Simulation summary

We ran DFT (LDA) on rhombohedral aluminium carbide (at 4 GPa) and found that its V/N is 10.8 Å³/atom. In the lab, Al4C3 (R-3m) at ambient pressure shows a volume of 11.42 Å³/atom (diffraction).